formula & space group & system & lab value & theory & work function φ [eV] \\
\hline
K2NiF4-type Sr2VO4 & - & (001) surface plane, 12.6 Å film & - & GGA-PBE & 1.8 \\
Fe3Co & #51 & (100) surface plane, 5.9 Å film & - & GGA-PBEsol & 5.0 \\
TiGeSi & Imm2 & (010) surface, 5.2 Å film & - & r²SCAN & 4.2 \\
Sc4InN5 & #12 & (100) surface plane, 9.2 Å film & - & r2SCAN+D3(BJ) & 3.5 \\
B1 TaC & - & (001) surface plane, 11.2 Å film & work function = 4.3 eV ((001) face, experiment quoted from Aizawa) & GGA-PBE & 3.6 \\
alpha-Pt2Si & - & (101) surface plane, 9.8 Å film & Pt2Si (I4/mmm): work function = 5.17 eV (photoemission in ultrahigh vacuum) & GGA-PBE & 4.9 \\
FeNiCu & #156 & (11-20) surface plane, 5.0 Å film & - & GGA-PBEsol & 4.4 \\
MoGe2 & - & (001) film, about 12 Å thick, with Si for the outermost Ge & - & GGA-PBE & 4.4 \\
ThS & Fm-3m & (110) surface, 4.0 Å film & ThS (Fm-3m): work function = 3.4 eV (Richardson value, A = 100 A/cm2K2, thermionic emission) & r2SCAN+SOC & 3.1 \\
Ru2CSi & #4 & (100) surface plane, 4.4 Å film & - & GGA-PBE & 4.3 \\
orthorhombic TiNiSi & Pnma & (100) surface, 9.2 Å film & - & GGA-PBE & 4.7 \\
W2GeSi3 & Amm2 & (010) surface, 9.2 Å film & - & GGA-PBEsol & 4.5 \\